Task: estimate the DFT (r2SCAN) result for MnPt7 (space group Cmmm).
Answer: magnetization M 0.64 μB/atom

Task: estimate the DFT (PBEsol) result for TaNbAs2P2 (space group Pm).
Answer: modulus of rigidity (Hill average) 108.5 GPa, isotropic Young's modulus in the Voigt–Reuss–Hill (VRH) scheme 264.3 GPa, ν_VRH 0.217, polycrystalline longitudinal sound velocity 6.097 km/s, transverse sound velocity v_t of the polycrystalline aggregate 3.664 km/s and Debye temperature from elastic wave velocities 472.7 K

Q: What does HSE06+D3 give for CdO4Sn3 (space group I4mm, No. 107)?
A: The theoretical direct band gap is 1.817 eV.

Q: What does hybrid DFT (HSE06) give for BaCa2FGaO4 (space group I4/mcm, No. 140) (in the BaSr2GaO4F lattice)?
A: The theoretical bandgap energy is 5.10 eV.

Task: estimate the hybrid DFT (HSE06) result for MoNi2Ru3 (space group Amm2, No. 38) (uniaxially strained by +2% along [100], zero transverse strain) (remark: doubtful: the k-mesh, or the interpolation on it, may be too coarse).
Answer: density of states N(E) averaged over approximately E_F ± 0.2 eV 0.718 states/eV per atom

Task: estimate the DFT (r2SCAN) result for CGePb2 (space group R3m, No. 160) (uniaxially strained by +1.5% along [0001]).
Answer: V/N 25.4 Å^3/atom

Q: What does PBEsol+DMFT give for CoLaZn3 (space group Pm-3m, No. 221) (external pressure of 15 GPa)?
A: The theoretical bandgap energy is 0.00 eV.

Task: estimate the mBEEF result for SnPb3STe3 (space group P3m1).
Answer: E_form -0.28 eV/atom

Task: estimate the mBEEF result for CFI3 (space group Pnma, No. 62) (remark: doubtful: it includes the strain energy of another functional's geometry).
Answer: E_form -0.22 eV/atom

Task: estimate the DFT (PBEsol) result for CaN2Sn (space group Pmmn, No. 59) (in the CaTiN2 lattice).
Answer: theoretical direct band gap 1.028 eV
When unstrained CaN2Sn (R-3m) is measured, the band gap is 2.3 eV (UV-vis diffuse reflectance).

Task: estimate the PET-OMat-S+D3(BJ) (machine-learned potential) result for AlCoMnTa (space group F-43m, No. 216).
Answer: V/N 12.7 Å^3/atom

Q: What does DFT (PBEsol) give for Cd3N2 (space group C2/m, No. 12)?
A: The E_form is 0.54 eV/atom.
In the lab, Cd3N2 (Ia-3) shows a formation enthalpy of 158 kJ/mol (298 K).